Calculated properties

compound; symmetry; theory; remark; result; lab value
monoclinic Na2Ge2O5; P21/c; HSE06; -; "computed direct gap E_g^dir 4.94 eV; computed E_g (with SOC) 4.94 eV; density ρ 3.47 g/cm3; energy above the convex hull of competing phases 11 meV atom⁻¹"; -
monoclinic ordered Ba0.5Ca0.5O2; P21/c; HSE06; -; "computed direct gap E_g^dir 3.87 eV; computed E_g (with SOC) 3.87 eV"; -
MgTa2O6; P-31m; HSE06; -; "computed direct gap E_g^dir 5.52 eV; computed E_g (with SOC) 5.28 eV; density ρ 7.59 g/cm3; energy above the convex hull of competing phases 86 meV atom⁻¹"; MgTa2O6 (P42/mnm): optical gap = 4.28 eV (at an unstated temperature, from the absorption edge in transmission, on a single crystal), band gap = 4.28 eV (absorption edge in optical transmission)
Y2Mo3O12; R-3c; r²SCAN0; -; "computed direct gap E_g^dir 6.79 eV; density ρ 3.00 g/cm3; energy above the convex hull of competing phases -16 meV atom⁻¹"; Y2Mo3O12 (tetragonal, P-421m): density = 4.79 g/cm³
LuVO3 perovskite; -; HSE06; -; "computed direct gap E_g^dir 2.44 eV; computed E_g (with SOC) 2.44 eV"; -
tetragonal BiOI; P4/nmm; HSE06; -; computed direct gap E_g^dir 2.64 eV; smallest direct gap = 1.94 eV (298 K, optical absorption)
wurtzite ZnTe; P63mc; HSE06; -; "computed direct gap E_g^dir 2.33 eV; computed E_g (with SOC) 2.02 eV"; ZnTe (P63mc): band gap = 2.3 eV (nanostructure, micro-photoluminescence of single nanowires at room temperature)
thortveitite-type In2Si2O7; -; HSE06; -; "computed direct gap E_g^dir 4.82 eV; density ρ 5.01 g/cm3; energy above the convex hull of competing phases -12 meV atom⁻¹"; density = 5112 kg/m³
monoclinic Gd2MgNiO6; P21/c; HSE06; -; computed direct gap E_g^dir 3.07 eV; -
monoclinic AsP6; P2; HSE06; -; "computed direct gap E_g^dir 2.11 eV; computed E_g (with SOC) 2.02 eV"; -
monoclinic Gd2MgB4O10; P21/c; HSE06; -; computed direct gap E_g^dir 6.77 eV; -
Ba3Sn2O7; I4/mmm; HSE06; -; "computed direct gap E_g^dir 3.87 eV; computed E_g (with SOC) 3.54 eV"; -
RbKCuVSe4; F222; r2SCAN; -; computed direct gap E_g^dir 1.41 eV; -
orthorhombic BiHfS3Cl; Pnma; HSE06; -; computed direct gap E_g^dir 2.31 eV; -
tetragonal ZnIn4As4Te; I-4; HSE06; -; computed direct gap E_g^dir 0.64 eV; -
orthorhombic TmI3; Cmcm; HSE06; 4f levels left out; "computed direct gap E_g^dir 2.95 eV; computed E_g (with SOC) 2.57 eV"; -
CsH; Pm-3m; HSE06; -; computed direct gap E_g^dir 3.65 eV; CsH (Fm-3m): band gap = 4.4 eV (at zero pressure)
KAg2SbO4; P4122; HSE06; -; computed direct gap E_g^dir 2.20 eV; -
tetragonal WSiO5; I4/m; HSE06; -; computed direct gap E_g^dir 3.54 eV; -
monoclinic Cs3K2Sr2Ta2O8F3; P21/c; PBE0; -; "computed direct gap E_g^dir 5.99 eV; density ρ 4.21 g/cm3; energy above the convex hull of competing phases 19 meV atom⁻¹"; -
cubic KMg4Te4I; P213; HSE06; -; computed direct gap E_g^dir 3.12 eV; -
Sr2PdO3; Immm; HSE06; -; "computed direct gap E_g^dir 2.29 eV; computed E_g (with SOC) 2.04 eV"; -
trigonal Zn4Re2Te5O26; P-3; HSEsol; -; "computed direct gap E_g^dir 2.70 eV; computed E_g (with SOC) 2.71 eV; density ρ 6.13 g/cm3; energy above the convex hull of competing phases 60 meV atom⁻¹"; -
monoclinic RbHf4Ta2N9; C2/m; r2SCAN; -; computed direct gap E_g^dir 2.97 eV; -